Calculated properties

At the r²SCAN level, Rb$_2$PdCr$_9$S$_{16}$ (space group No. 1) shows a net moment of 0.00 μB per atom.

According to PBEsol, MgSn(OH)6 (space group P1) has an energy of formation of -1.49 eV per atom.

According to r²SCAN, ZrTi$_5$Be$_2$N$_2$ (space group No. 38) has a calculated band gap of 0.00 eV.

When CsCrCl3 (P63mc) is measured, the volume is 28.38 Å³/atom (diffraction). According to r²SCAN+U, CsCrCl$_3$ (cesium trichlorochromate(II)) (space group No. 9) has a volume of 27.7 Å³ per atom.

As measured, FeO (Fm-3m) has a formation enthalpy of -272 kJ/mol. At the r²SCAN+U level, FeO (ferrous oxide) (space group No. 71) shows an energy of formation of -1.41 eV per atom.

According to r²SCAN, NiCoO(PO$_4$) (space group No. 74) has an energy of formation of -1.75 eV per atom.

At the PBE level, CrFeCoB$_4$ (space group No. 44) shows a largest atomic moment of 0.89 μB, a magnetisation of 0.15 T, a size of the spin polarisation at Fermi level of 24 % and a lead of parallel spins over the best other order of 3.8 meV per magnetic atom.

According to r²SCAN+U, Na$_2$NiFe$_2$O$_5$ (space group No. 160) has an energy of formation of -1.64 eV per atom.

According to r²SCAN, La$_2$RuP$_2$ (space group No. 129) has a net moment of 0.00 μB per atom.

According to r²SCAN+D4, SbBr$_4$Cl (space group No. 2) has a net moment of 0.00 μB per atom.

At the r²SCAN+rVV10 level, ThCr2Si2-type BaRu2As2 (space group I4/mmm) shows a shear modulus of 45 GPa and a Young's modulus of 114 GPa.

At the r²SCAN+rVV10 level, Fe2ReO6 (space group P42/mnm) shows a net moment of 0.00 μB per atom.

At the r²SCAN+rVV10 level, Ti$_5$Se$_4$S$_2$Cl$_8$ (space group No. 143) shows a net moment of 0.00 μB per atom.

At the r²SCAN level, Li$_2$Mg$_5$Ge$_3$ (space group No. 156) shows a calculated band gap of 0.20 eV.

When GeAs2Te4 (R-3m) is measured, the density is 6.26 g/cm³ (trigonal, X-ray density). At the r²SCAN+rVV10 level, GeAs$_2$Te$_4$ (space group No. 166) shows a density of 6.22 g/cm³ and a cohesive energy of 2.88 eV/atom.

At the r²SCAN level, Ti$_3$NiAl$_5$ (space group No. 74) shows a shear modulus of 96 GPa and a Young's modulus of 230 GPa.

According to r²SCAN, CsCu$_2$AsO$_4$ (space group No. 141) (NM calculation) has an energy of formation of -1.19 eV per atom.

At the r²SCAN+U level, LuNiO3 (space group R3) shows a density of 8.87 g/cm³ and an energy above competing phases of 70 meV/atom.

According to r²SCAN+rVV10, Cs3Co2Fe2O8 (space group P-4) has a net moment of 0.07 μB per atom.

According to PBEsol, Y2NiGe2 (space group C2/m) has a density of 6.61 g/cm³ and a states at Fermi level of 0.84 per eV per atom.

According to r²SCAN, Na$_3$BiO$_4$ (space group No. 13) has a density of 5.48 g/cm³, an energy above competing phases of -74 meV/atom and a cohesive energy of 3.64 eV/atom.

At the r²SCAN level, Nb$_2$FeB$_2$H (space group No. 127) shows a density of 7.52 g/cm³, an energy above competing phases of 15 meV/atom, a cohesive energy of 5.93 eV/atom and a states at Fermi level of 0.27 per eV per atom.

At the r²SCAN level, CaPb$_2$TeO$_6$ (space group No. 148) shows an energy of formation of -1.73 eV per atom.

At the r²SCAN level, BaSc(BO$_3$)(CO$_3$) (space group No. 161) shows a volume of 12.9 Å³ per atom.